Calculated properties

Mg₄RhAg [P4/mmm, No. 123] by AM05 => density of electronic states g(E) within roughly 0.2 eV on either side of the Fermi level 0.284 states/eV per atom
CaVSb₂ [R3m, No. 160] by r²SCAN => density of electronic states g(E) within roughly 0.2 eV on either side of the Fermi level 0.720 states/eV per atom, average electron speed at the Fermi level 3.243 10⁵ m/s, spin polarisation of the electronic states near the Fermi level 48.82 %, maximum atom-resolved spin moment 2.165 μB
InGaPSb [P3m1, No. 156], biaxial ε_∥ = -3%, (0001) plane by MGGAC => density of electronic states g(E) within roughly 0.2 eV on either side of the Fermi level 0.092 states/eV per atom
La₂PtGa [Amm2, No. 38] by HSE06 => density of electronic states g(E) within roughly 0.2 eV on either side of the Fermi level 0.785 states/eV per atom, average electron speed at the Fermi level 3.329 10⁵ m/s
ZrSi2 [P6422] by HSE06 => density of electronic states g(E) within roughly 0.2 eV on either side of the Fermi level 0.326 states/eV per atom
Hf2CS [R-3m] by rSCAN => density of electronic states g(E) within roughly 0.2 eV on either side of the Fermi level 0.296 states/eV per atom, average electron speed at the Fermi level 4.387 10⁵ m/s
VTi₂SiC₄ [P3m1, No. 156] by HSE06 => density of electronic states g(E) within roughly 0.2 eV on either side of the Fermi level 0.241 states/eV per atom
LaCoCu₂ [R3m, No. 160] by HSE06 => density of electronic states g(E) within roughly 0.2 eV on either side of the Fermi level 0.598 states/eV per atom, average electron speed at the Fermi level 2.796 10⁵ m/s
Nd₂AuZnSi₂ [P6̄m2, No. 187] by LDA (VWN) => density of electronic states g(E) within roughly 0.2 eV on either side of the Fermi level 4.150 states/eV per atom, spin polarisation of the electronic states near the Fermi level 94.20 %, maximum atom-resolved spin moment 3.302 μB
CaCuSb [P6₃/mmc, No. 194] by GGA-PBEsol => density of electronic states g(E) within roughly 0.2 eV on either side of the Fermi level 0.168 states/eV per atom
cubic BaNbO₃, P = 5 GPa by r²SCAN => density of electronic states g(E) within roughly 0.2 eV on either side of the Fermi level 0.240 states/eV per atom, Hill-averaged shear modulus G_H 104.1 GPa, VRH Young's modulus 267.5 GPa, C11 382.6 GPa, C12 119.7 GPa, C44 88.97 GPa
ZrNiCuZn [F4̄3m, No. 216] by GGA-PBEsol => density of electronic states g(E) within roughly 0.2 eV on either side of the Fermi level 0.787 states/eV per atom, average electron speed at the Fermi level 3.447 10⁵ m/s, Hill-averaged shear modulus G_H 33.68 GPa, VRH Young's modulus 94.02 GPa, C11 186.4 GPa, C12 132.6 GPa
BaCu4As2 [Cmmm], at 15 GPa by HSE06 => density of electronic states g(E) within roughly 0.2 eV on either side of the Fermi level 0.246 states/eV per atom
AlNiP [P6₃/mmc, No. 194] by LDA => density of electronic states g(E) within roughly 0.2 eV on either side of the Fermi level 0.484 states/eV per atom
Hf₂ZrC₂N [I4mm, No. 107] by HSE06 => density of electronic states g(E) within roughly 0.2 eV on either side of the Fermi level 0.163 states/eV per atom
Ti₂RuZn [P4/mmm, No. 123], [001] axis strained uniaxially by +1% by HSE06 => density of electronic states g(E) within roughly 0.2 eV on either side of the Fermi level 0.252 states/eV per atom, average electron speed at the Fermi level 3.441 10⁵ m/s, elastic strain energy 0.676 meV per atom, uniaxial stress (tension positive) 1.437 GPa
Zr₂CN [P6₃/mmc, No. 194] by r²SCAN => density of electronic states g(E) within roughly 0.2 eV on either side of the Fermi level 0.342 states/eV per atom
La₂PtSn₃ [Imm2, No. 44] by LDA => density of electronic states g(E) within roughly 0.2 eV on either side of the Fermi level 0.561 states/eV per atom
Sr₂Ag₂Al [Immm, No. 71] by HSE12s => density of electronic states g(E) within roughly 0.2 eV on either side of the Fermi level 0.472 states/eV per atom
Cu₃Al [I4/mmm, No. 139] by AM05 => density of electronic states g(E) within roughly 0.2 eV on either side of the Fermi level 0.309 states/eV per atom, average electron speed at the Fermi level 9.714 10⁵ m/s
TiCu₃Al₂ [P4/mmm, No. 123] by MS1 => density of electronic states g(E) within roughly 0.2 eV on either side of the Fermi level 0.316 states/eV per atom, spin polarisation of the electronic states near the Fermi level 5.05 %, maximum atom-resolved spin moment 0.654 μB
LaPd₂Cd [R3̄m, No. 166] by optB86b-vdW => density of electronic states g(E) within roughly 0.2 eV on either side of the Fermi level 0.533 states/eV per atom, average electron speed at the Fermi level 4.960 10⁵ m/s
ZrVZn [P4/nmm, No. 129], P = 2.5 GPa by LDA => density of electronic states g(E) within roughly 0.2 eV on either side of the Fermi level 0.905 states/eV per atom
Ca₂Mg₃Pd₂ [C2/m, No. 12], biaxial ε_∥ = -1%, (001) plane by r²SCAN => density of electronic states g(E) within roughly 0.2 eV on either side of the Fermi level 0.472 states/eV per atom, elastic strain energy 1.051 meV per atom, mean biaxial stress (tension positive) -0.737 GPa
Mo₃Cr [Immm, No. 71], biaxial ε_∥ = +2%, (001) plane by WC => density of electronic states g(E) within roughly 0.2 eV on either side of the Fermi level 0.728 states/eV per atom, average electron speed at the Fermi level 5.719 10⁵ m/s
Y₂Pt₃Si [R3̄m, No. 166] by HSE12s => density of electronic states g(E) within roughly 0.2 eV on either side of the Fermi level 0.316 states/eV per atom
HfSi2 [P6422], on the lattice of TaSi2 by PBEsol+SOC => density of electronic states g(E) within roughly 0.2 eV on either side of the Fermi level 0.355 states/eV per atom
ZrPtS₃Te [P3m1, No. 156], constrained to the ZrHfS₃Te lattice by HSE06 => density of electronic states g(E) within roughly 0.2 eV on either side of the Fermi level 0.153 states/eV per atom
Mg₅Y₃ [I4/mmm, No. 139] by HSE06 => density of electronic states g(E) within roughly 0.2 eV on either side of the Fermi level 0.518 states/eV per atom
Ta₂NbPd [P4/mmm, No. 123] by HSE06 => density of electronic states g(E) within roughly 0.2 eV on either side of the Fermi level 0.729 states/eV per atom, average electron speed at the Fermi level 4.444 10⁵ m/s
MnP-type PtSi, +2.25% shear deformation between [010] and [100] by mTASK => density of electronic states g(E) within roughly 0.2 eV on either side of the Fermi level 0.211 states/eV per atom
rhombohedral LaFeO₃, [0001] axis strained uniaxially by -2% by r²SCAN-L => density of electronic states g(E) within roughly 0.2 eV on either side of the Fermi level 0.473 states/eV per atom, spin polarisation of the electronic states near the Fermi level -48.92 %, maximum atom-resolved spin moment 3.405 μB; vs experimental value: unstrained LaFeO3 (Pnma): ordered moment = 4.65 μB (for Fe, 43 K, neutron powder diffraction)